Simulation summary

Formula, Space group, Case, Functional, Remark, Result, experiment
tetragonal BaMgAl3, I-4m2, -, r2SCAN, -, elastic constant C33 87.33 GPa; elastic constant C44 47.86 GPa; Poisson's ratio (Hill average) 0.200; longitudinal speed of sound in a polycrystal 5.483 km/s; transverse speed of sound in a polycrystal 3.358 km/s; elastic Debye temperature 376.8 K, -
trigonal SrInVF6, P312, -, HSE06, -, density 3.505 g/cm³; mean distance to the nearest neighbour 2.104 Å; lattice constant a 5.985 Å; lattice constant c 5.611 Å; mean distance from the Sr site to its 6 nearest neighbours 2.422 Å, -
trigonal SrCd2As2, P-3m1, -, TPSS, -, calculated band gap 0.2 eV, -
tetragonal Nb3Ni4, I4/mmm, (110) in-plane biaxial strain of +1.5%, r2SCAN, -, volume 14 Å³ per atom, -
orthorhombic Ti3Ni4Ge4, Immm, at 6 gigapascals, r2SCAN, "doubtful: the average over energy may be far from the value at the Fermi level itself, and can even change the other way", density of states within about 0.4 eV of the Fermi level 0.524 states/eV per atom, -
monoclinic AlNi, C2/m, (001) in-plane biaxial strain of -1.5%, PBEsol, -, volume 12 Å³ per atom, unstrained AlNi (Pm-3m): volume 11.96 Å³/atom (diffraction)
orthorhombic Cs4Au2SbP, Amm2, -, DD-RSH-CAM, -, calculated smallest direct gap 1.945 eV, -
rhombohedral FeSnPb2O6, R-3, "0% unlike-species pairs, R-3 ordering", r2SCAN, -, density of states within about 0.4 eV of the Fermi level 0.147 states/eV per atom; spin polarisation near the Fermi level 93.82 %; largest spin moment on one atom 3.450 μB, -